Computed values

Within r2SCANh, Cu$_{2}$CdSiS$_{4}$ (space group Pmn2$_{1}$, No. 31) is found to have an E$_{form}$ of -0.69 eV per atom. Within HSE06, corrected for spin-orbit coupling, Tl4Nb2S11 (space group P-1) is found to have an E$_{form}$ of -0.59 eV per atom. Within HSE06, barium manganese arsenide (space group I4/mmm, No. 139) is found to have an E$_{form}$ of -0.99 eV per atom. rock salt thorium nitride (space group Fm$\bar{3}$m, No. 225) was studied in HSEsol, where its E$_{form}$ equals -1.74 eV per atom. Experiment gives it a formation enthalpy of -389 kJ/mol, or -2.02 eV/atom (NaCl type). monoclinic dilithium carbonate was studied in LDA, where its E$_{form}$ equals -2.16 eV per atom. Experimentally, it has a formation enthalpy of -1215.9 kJ/mol, or -2.1003 eV/atom (298 K). YGG (YGG) was studied in HSE06, where its E$_{form}$ equals -2.67 eV per atom. sphalerite (zinc(II) sulfide) was studied in r2SCAN+D4, where its E$_{form}$ equals -0.99 eV per atom. As measured, ZnS (F-43m) has a formation enthalpy of -202.9 kJ/mol (sphalerite, 298 K). Within LAK, titanite-type CaSi$_{2}$O$_{5}$ (space group C2/c, No. 15) is found to have an E$_{form}$ of -3.07 eV per atom. When CaSi2O5 (P-1) is measured, the formation enthalpy is -2483 kJ/mol, or -3.217 eV per atom (by high-temperature oxide melt calorimetry). full-Heusler Pd$_{2}$MnSn was studied in MACE-MPA-0 (a learned potential that was trained on PBE), at its own relaxed structure and not DFT's, where its E$_{form}$ equals -0.41 eV per atom. Within LAK, samarium(III) oxide (space group C2/m, No. 12) is found to have an E$_{form}$ of -3.69 eV per atom. In the lab, it shows a formation enthalpy of -437.9 kcal/mol (monoclinic, 298 K). Within r2SCAN+D4, LuRh$_{2}$ Laves phase is found to have an E$_{form}$ of -0.77 eV per atom. Within PBE+D3, CaWO4 (space group I41/a) is found to have an E$_{form}$ of -2.70 eV per atom. As measured, CaWO4 (I41/a) has a formation enthalpy of -1641 kJ/mol (tetragonal). Within rev-vdW-DF2, CsLu7Se11 (space group Cmce) is found to have an E$_{form}$ of -1.82 eV per atom. HoFeO3 (space group Pnma) was studied in B3LYP, where its E$_{form}$ equals -2.86 eV per atom. As measured, it has a formation enthalpy of -1389 kJ/mol (compiled experimental thermochemistry). orthorhombic silver(I) chromate was studied in optB86b-vdW, where its E$_{form}$ equals -1.17 eV per atom. In experiments on it, the formation enthalpy is -731.5 kJ/mol (298 K, Barin's thermochemical tables). Within vdW-DF-cx, half-Heusler ErPdSb is found to have an E$_{form}$ of -1.12 eV per atom. Within PBEsol, Zr$_{2}$InC MAX phase (space group P6$_{3}$/mmc, No. 194) is found to have an E$_{form}$ of -0.78 eV per atom. GdIr2 (space group Fd-3m) was studied in MACE-MPA-0 (a learned potential that was trained on PBE), at its own relaxed structure and not DFT's, where its E$_{form}$ equals -0.78 eV per atom. Experimentally, it has a formation enthalpy of -210 kJ/mol (powder, direct synthesis calorimetry). Within BEEF-vdW, FeB-type lanthanum monosilicide is found to have an E$_{form}$ of -0.72 eV per atom. Experiment gives LaSi (Pnma) a formation enthalpy of -130 kJ/mol (298 K). Within PBE, AuSe (space group C2/m) is found to have an E$_{form}$ of -0.12 eV per atom. Experiment gives AuSe (C2/m) a formation enthalpy of -7.9 kJ/mol (monoclinic, 298 K). gamma-titanium monoaluminide (space group P4/mmm, No. 123) was studied in BEEF-vdW, where its E$_{form}$ equals -0.41 eV per atom. When it is measured, the formation enthalpy is -72.7 kJ/mol. C14 HfAl$_{2}$ was studied in r2SCAN, where its E$_{form}$ equals -0.52 eV per atom. Within LAK, PbVO$_{2}$(SeO$_{3}$)F (space group Pbca, No. 61) is found to have an E$_{form}$ of -1.94 eV per atom. Within PBE, chalcopyrite cadmium tin diarsenide (space group I$\bar{4}$2d, No. 122) is found to have an E$_{form}$ of -0.14 eV per atom. When CdSnAs2 (I-42d) is measured, the formation enthalpy is -60.7 kJ/mol.